mBJ run on orthorhombic aluminum tantalate in Cmc21 finished: computed minimum direct energy gap = 4.438 eV
r²SCAN run on tetragonal MgO2Zn in P-4m2, shear strain of +4.5% between the [100] and [001] directions finished: computed minimum direct energy gap = 2.355 eV [experiment: MgO2Zn (alloy, P63mc): band gap = 4.5 eV (film)]
r²SCAN+rVV10 run on rhombohedral InO4ScZn in R3m, +2% biaxial strain parallel to (0001) finished: computed minimum direct energy gap = 2.238 eV
B3LYP+D3(BJ)-ATM run on CeO2 in I41/amd finished: computed minimum direct energy gap = 3.802 eV [experiment: CeO2 (fluorite, Fm-3m): smallest direct gap = 3.37 eV (powder, diffuse reflectance)]